Computed values

| Formula | Space group | Case | Functional | Remark | Result | experiment |
|---|---|---|---|---|---|---|
| Hg1 Mg3 Te4 | #215 | - | DFT-r2SCAN | - | calculated EP at the smallest direct gap 7.27 eV | - |
| HgZnS2 | R3m | - | DFT-r2SCAN | - | calculated density 6.06 g/cc; E_compound − E_competing phases 53 meV per atom; cohesive energy 2.52 eV atom⁻¹ | - |
| S3 Sb1 Te1 | #11 | (012)-oriented surface | r2SCAN+rVV10 | perhaps lowered by a distortion | γ_surf 0.11 J/m2 | - |
| As3 K1 Si3 | #55 | - | r2SCAN with independent particles and G0W0's gap | - | spread in the absorption edge across light polarizations 0.21 eV; high-frequency dielectric constant ε∞ in the independent-particle approximation 7.61; theoretical maximum solar cell efficiency for a film 500 nm thick 12.0 %; α(589 nm) 0.00 per μm | - |
| Ca1 O6 Sr2 W1 | #59 | (001)-oriented surface | DFT-r2SCAN | - | γ_surf 0.90 J/m2 | - |
| Ag1 Al3 As2 Te2 | #115 | - | DFT-HSE06 | - | calculated minimum direct band gap 1.66 eV; calculated fundamental gap including spin–orbit effects 1.49 eV | - |
| Al3 Cu1 Hf2 | #166 | (01-15)-oriented surface | r2SCAN+rVV10 | - | γ_surf 2.30 J/m2 | - |
| η-Ti4Ni2O | - | (110)-oriented surface | DFT-r2SCAN | - | γ_surf 2.45 J/m2 | - |
| orthorhombic perovskite calcium manganate | - | - | r2SCAN+U | - | enthalpy of formation -2.54 eV atom⁻¹ | formation enthalpy -1238 kJ/mol, or -2.566 eV/atom (powder) |
| Cu1 Ga1 O3 S1 Sr2 | #129 | - | Boltzmann equation in r2SCAN | - | relative coherence contribution to the lattice thermal conductivity at room temperature (r2SCAN) 12.89 %; κL anisotropy (max/min) at room temperature from the r²SCAN phonon BTE 2.46; lattice thermal conductivity along the least conductive direction at room temperature (BTE, r2SCAN) 1.43 W/mK; mean phonon Γ/ω (r2SCAN, 300 K) 4.7 %; r2SCAN BTE lattice thermal conductivity at room temperature, averaged over x, y and z 2.82 W/mK | - |
| Ag1 Ca2 Sr1 | #63 | - | DFT-r2SCAN | - | calculated density 3.09 g/cc; E_compound − E_competing phases 14 meV per atom; cohesive energy 2.37 eV atom⁻¹; total density of states (TDOS) at EF 0.88 per eV per atom | - |
| Li1 Nb1 Ni1 O4 | #91 | - | DFT-HSE06 | - | calculated minimum direct band gap 4.76 eV; calculated density 4.80 g/cc; E_compound − E_competing phases 23 meV per atom | - |
| Al2 Cu3 Pd4 | #164 | - | DFT-r2SCAN | - | current spin polarisation (positive for majority spin) 0.00 %; smallest unscreened plasma frequency for any polarisation direction 3.94 eV; maximum plasma frequency over all directions 6.77 eV; bulk resistivity times mean free path, ρ0λ 13.9 10⁻¹⁶ Ω m²; resistivity × electron MFP, best axis 10.9 10⁻¹⁶ Ω m²; worst-axis ρλ product 30.2 10⁻¹⁶ Ω m² | - |
| CuAu2SbTe4 | I-42m | - | the bands' velocities (r2SCAN, with PBEsol's spin-orbit correction) | - | ħω_p (r²SCAN) 2.23 eV | - |
| In1 Sb1 Te3 | #160 | - | AMSET without the carriers' screening of phonons (r2SCAN's bands fitted to HSE06's, with spin-orbit coupling) | - | n-type Seebeck coefficient S (10¹⁹ cm⁻³, 300 K, AMSET) -248 uV/K; inverse electron lifetime due to polar phonons in the impurity-free crystal at room temperature 26.3 per ps; polar optical phonon (POP) fraction of intrinsic electron scattering at room temperature 74 %; electrical conductivity σ calculated with AMSET for 10¹⁹ cm⁻³ electron doping at room temperature 329 S/cm | - |
| Ho3 N1 Te3 | #14 | - | DFT-HSE06 | - | calculated density 7.60 g/cc; E_compound − E_competing phases 2 meV per atom | - |